Calculated properties

monoclinic RbTi(SO4)2 (C2/m) was studied in r2SCAN meta-GGA, where its E_f equals -2.0 eV atom⁻¹.

Within r2SCAN meta-GGA, V4FeP (I422) is found to have a volume of 13 A^3/atom.

Within r2SCAN+rVV10, IrTe2Br (Pmma) is found to have a net magnetic moment μ of 0.0 μB per atom.

Within r2SCAN meta-GGA, monoclinic Na2LiNbF6 (P2_1/c) is found to have a volume of 12 A^3/atom.

Within r2SCAN meta-GGA, Rh3Hg4Tl2 (I4/mcm) is found to have a volume of 21 A^3/atom.

Within an optimally tuned hybrid (PBE-based, with a spin-orbit correction), cubic double perovskite Ba2ZnWO6 is found to have a calculated difference between the minimum direct gap and the fundamental gap with the optimally tuned hybrid functional of 0.11 eV.

Experiment gives ZnCr2Se4 (Fd-3m) a Curie-Weiss temperature of 115 K (spinel). spinel ZnCr2Se4 was studied in r2SCAN fit to orders, where its magnon band width W_mag (fit to spin configurations) equals 56 meV and its θCW (fit to energies of magnetic configurations) equals 193 K.

Within r2SCAN meta-GGA, rhombohedral TiMoReB6 (R3m) (without spin polarization) is found to have a volume of 9 A^3/atom.

In the lab, BeAl2O4 (chrysoberyl, Pnma) shows a density of 3.73 g/cm³ (from specific gravity). BeAl2O4 (P-3m1) was studied in r2SCAN meta-GGA, where its volumetric mass density equals 3.68 g/cm^3 and its cohesive energy (E_coh) equals 6.36 eV atom⁻¹.

Experiment gives YTaO4 (M' monoclinic, P2/c) a density of 7.55 g/cm³ (lightly doped phosphor). Within r2SCAN meta-GGA, M'-YTaO4 (P2/c) is found to have a volumetric mass density of 7.52 g/cm^3, a decomposition energy (negative if stable) of -65 meV per atom and a cohesive energy (E_coh) of 7.44 eV atom⁻¹.

cubic Rb2NiBr6 (Fm-3m) was studied in r2SCAN+rVV10, where its volume equals 29 A^3/atom.

As measured, NiCrO4 (Cmcm) has a volume of 11.51 Å³/atom (diffraction). Within DFT (PBE), orthorhombic NiCrO4 (Cmcm) is found to have a volume of 12 A^3/atom.

monoclinic AlCrF5 (C2/c) was studied in r2SCAN+rVV10, where its volume equals 12 A^3/atom.

orthorhombic WO2Cl2 (Pnma) was studied in DFT (PBE), where its volume equals 24 A^3/atom.

hexagonal ScCo6SiP3 (P-6m2) was studied in r2SCAN meta-GGA, where its G equals 111.3 GPa and its Young modulus equals 283 GPa.

Cs3Sc2Br9 (R3m) was studied in HSE06 hybrid DFT, where its calculated minimum direct band gap equals 4.28 eV.

Within DFT (PBE), SmRhSe3 (Pnma) is found to have a volumetric mass density of 7.57 g/cm^3 and a decomposition energy (negative if stable) of 16 meV per atom.

trigonal K6Te5 (P31m) was studied in DFT (PBE), where its calculated minimum direct band gap equals 0.60 eV.

Within DFT (PBE), tetragonal Np2SnO2 (I4/mmm) is found to have a maximum local magnetic moment of 2.99 μ_B, a magnetization of 0.85 T, a Fermi-level spin polarization magnitude of 90 % and a ferromagnetic stabilization energy relative to the lowest competing magnetic order of 2 meV per magnetic atom.

Within r2SCAN+D4, Pt2SeI2 (I-4m2) is found to have a volume of 28 A^3/atom.

As measured, Pt2Si (I4/mmm) has a volume of 15.49 Å³/atom (diffraction). Within r2SCAN meta-GGA, cubic Pt2Si (Fm-3m) is found to have a volume of 15 A^3/atom.

cubic PtSbSe (P2_13) was studied in a Pourbaix diagram (r2SCAN, with tabulated energies of ions and oxides), where its atomic fraction lost to dissolution or gas evolution at pH 1 and 0.8 V (excluding O and H) equals 33 %, its PBR based on oxygen-containing solid products (pH 1, 0.8 V) equals 0.6 and its Pourbaix decomposition energy at pH 1 and 0.8 V equals 0.56 eV atom⁻¹.

orthorhombic BaMgF4 (Cmc2_1) was studied in DD-r2SCANH with spin-orbit coupling, where its DD-r²SCANH Eg(min. direct) − Eg(fundamental) equals 0.00 eV.

trigonal TlScMo2O8 (P-3m1) was studied in r2SCAN meta-GGA, where its net magnetic moment μ equals 0.0 μB per atom.